Computed values

Task: estimate the DD-r²SCANH result for C8H4N2S2 (space group P21/c).
Answer: computed smallest valence-to-conduction band gap at the same k-point 4.876 eV

Task: estimate the HSE06+D3 result for rhombohedral C₃H₁₂AlN (space group R3m) (+3.6% biaxial strain in the (11-20) plane).
Answer: computed smallest valence-to-conduction band gap at the same k-point 6.719 eV, directional harmonic mean hole mass ⟨1/mh*⟩⁻¹ 3.378 mₑ, strain energy per atom 0.246 meV atom⁻¹ and average of the two in-plane principal stresses (tension taken as positive) 0.281 GPa

Q: What does HSE06 give for tetragonal VSc₂AsO₈ (space group I4̄) (+2% uniaxial strain along [001], other dimensions held)?
A: The computed smallest valence-to-conduction band gap at the same k-point is 4.380 eV, the strain energy per atom is 2.415 meV atom⁻¹ and the uniaxial normal stress (compression negative) is 4.065 GPa.

Q: What does r²SCANh give for rhombohedral SnSc₂CdO₆ (space group R3) (+0.5% uniaxial strain along [0001])?
A: The computed smallest valence-to-conduction band gap at the same k-point is 4.118 eV and the median ħω of optical transitions is 9.249 eV.

Q: What does HSE06 give for orthorhombic Be₃Cd₂S₃Se₂ (space group Imm2)?
A: The computed smallest valence-to-conduction band gap at the same k-point is 2.782 eV.

Task: estimate the DD-RSH-CAM result for C6H2F4O2 (space group P21/c) (+3% biaxial strain in the (010) plane).
Answer: computed smallest valence-to-conduction band gap at the same k-point 6.660 eV

When GaP (P63mc) is measured, the band gap is 2.19 eV (nanostructure, film, 10 K, photoluminescence excitation).
Q: What does DD-RSH-CAM give for wurtzite gallium(III) phosphide (space group P6₃mc)?
A: The computed smallest valence-to-conduction band gap at the same k-point is 2.186 eV.

Measurements on GaY3O6 (Cmc21) at ambient pressure find a band gap of 5.49 eV (powder, UV-visible absorption).
Task: estimate the HSE06 result for orthorhombic GaY₃O₆ (space group Cmc2₁) (at 5 GPa).
Answer: computed smallest valence-to-conduction band gap at the same k-point 5.663 eV and median ħω of optical transitions 11.14 eV